Computed values

MgAg₂Al₂ (P1̄, No. 2)
functional: GGA-PBEsol
V/N: 17.2 Å3/atom

HfTiZnN (Cmcm, No. 63)
functional: GGA-PBEsol
V/N: 13.4 Å3/atom

MgHf2S4 (C2/m)
functional: PET-OMat-S (machine-learned potential)
V/N: 19.8 Å3/atom

SrSbO3 (R3)
functional: r²SCAN
V/N: 15.4 Å3/atom

ordered IrAl₀.₅Ga₀.₅O₄ (Imm2, No. 44)
functional: GGA-PBEsol
V/N: 10.0 Å3/atom

Co₂ZnSi (Cmmm, No. 65)
functional: SevenNet-0 (machine-learned potential)
V/N: 11.4 Å3/atom

ordered PtS₀.₇₅Se₁.₂₅ (Pm, No. 6)
functional: r2SCAN+D3(BJ)
V/N: 20.2 Å3/atom

TaRhCuNi₃ (R3m, No. 160)
functional: MACE-MPA-0 (machine-learned potential)
V/N: 12.5 Å3/atom

Nb16CuPt (Cmmm)
functional: GGA-PBEsol
V/N: 17.1 Å3/atom

PbSnS₂ (C2/m, No. 12)
functional: r²SCAN
V/N: 25.6 Å3/atom

ordered TaPbSe₀.₂₅S₁.₇₅ (Cm, No. 8)
functional: MACE-MPA-0 (machine-learned potential)
V/N: 22.7 Å3/atom

GaAl₂Se₃ (C2/m, No. 12)
functional: rev-vdW-DF2
V/N: 25.1 Å3/atom

Mn2Ir2Ni5 (C2/m)
functional: MACE-MPA-0 (machine-learned potential)
V/N: 12.2 Å3/atom

MnFeGe (Cmcm, No. 63)
functional: r²SCAN
remark: doubtful
V/N: 13.1 Å3/atom

In₃TiSn₂O₆ (C2/m, No. 12)
functional: GGA-PBEsol
V/N: 15.1 Å3/atom

CdZn2O3 (Cc)
functional: HSE
V/N: 13.2 Å3/atom

Li₂BaCd₂SiGe (C2/m, No. 12)
functional: PET-OMat-S (machine-learned potential)
V/N: 23.0 Å3/atom

BaLaNiO₄ (Cmcm, No. 63)
functional: r²SCAN
V/N: 13.7 Å3/atom

cubic scandium nitride
functional: r2SCAN-L
V/N: 11.4 Å3/atom
experiment: volume 11.46 Å³/atom (diffraction)

Cu₃SbTe₂Se₂ (C2, No. 5)
functional: PET-OMAD-S (machine-learned potential)
V/N: 24.6 Å3/atom

In3NP2 (Imm2)
functional: r²SCAN
V/N: 21.9 Å3/atom

RhCoPt₂ (R3̄m, No. 166)
functional: r²SCAN
remark: doubtful
V/N: 14.1 Å3/atom

ordered Ga₀.₂In₀.₆Al₀.₂N (Imm2, No. 44)
functional: PET-OMAD-S (machine-learned potential)
V/N: 13.5 Å3/atom

K₂TeBr₄ (I4/mmm, No. 139)
functional: PET-MAD-S 1.6 (machine-learned potential)
V/N: 36.1 Å3/atom

Pt3Ni (Pmmm)
functional: EAM (force field)
V/N: 13.9 Å3/atom

YRhZn₃Cd (R3m, No. 160)
functional: SOGGA
V/N: 16.2 Å3/atom

KPb₂C₂O₆F (P6₃/mmc, No. 194)
functional: r2SCAN+D3(BJ)
V/N: 13.9 Å3/atom
experiment: volume 14.12 Å³/atom (296 K, diffraction)

Mn2Hf3S8 (C2/m)
functional: PET-OMat-S (machine-learned potential)
V/N: 21.5 Å3/atom

Na₄MgSi₂Se₆ (C2, No. 5)
functional: HSE
V/N: 23.7 Å3/atom

Ca₃Ga₂Ge₂ (Immm, No. 71)
functional: PET-OMat-S (machine-learned potential)
V/N: 24.6 Å3/atom

CaPdAgSi₂ (I4̄m2, No. 119)
functional: GGA-PBEsol
V/N: 17.7 Å3/atom

HfAuN (R-3m)
functional: r²SCAN
V/N: 16.3 Å3/atom